Simulation summary

Q: What does HSE03 give for the (010) facet of lead tin sulfide (Pb₃SnS₄) (C2/m) (4.1 Å film)?
A: The theoretical bandgap is 2.03 eV.

Task: estimate the N12 result for the (010) facet of lanthanum platinum copper germanide (La₂PtCuGe₄) (Amm2) (8.7 Å film).
Answer: theoretical bandgap 0.00 eV

Q: What does TM give for hafnium oxide (HfO₂) (C2/m)?
A: The theoretical bandgap is 4.65 eV.
In the lab, HfO2 (phase not stated) shows a band gap of 5.8 eV (approximate).

Task: estimate the DFT-PBEsol result for Sc3Pd2Ga4 (P-6).
Answer: theoretical bandgap 0.00 eV

Q: What does DFT (LDA) give for TiCoNiZn intermetallic (F-43m)?
A: The theoretical bandgap is 0.00 eV.

Task: estimate the DFT-r2SCAN result for the (100) facet of Y₄SiSe₃ (I4/mmm) (11.4 Å film).
Answer: theoretical bandgap 0.00 eV

Q: What does DFT-HSE06 give for indium gallium aluminum arsenide (InGaAlAs₃) (P3m1)?
A: The theoretical bandgap is 0.98 eV.

Task: estimate the HISS result for the (110) facet of ZrPdIn₂ intermetallic (P4/mmm) (9.1 Å film).
Answer: theoretical bandgap 0.00 eV

Task: estimate the DFT (LDA) result for the (110) facet of ordered Zr₀.₅Ti₀.₅O₂ (I4₁md) (7.1 Å film).
Answer: theoretical bandgap 2.52 eV
Measurements on bulk Zr0.5Ti0.5O2 (alloy, Pbcn) find a band gap of 3.65 eV (diffuse reflectance at room temperature).

Q: What does DFT-HSE06 give for a (100) slab of SrMgPd intermetallic (about 8 Å thick)?
A: The theoretical bandgap is 0.00 eV.

Q: What does HISS give for the (010) facet of lithium thallium bromide (Li₃Tl₂Br₅) (C2/m) (4.2 Å film)?
A: The theoretical bandgap is 5.26 eV.

Task: estimate the HISS result for the (110) facet of AgAuPdSn intermetallic (F-43m) (4.6 Å film).
Answer: theoretical bandgap 0.00 eV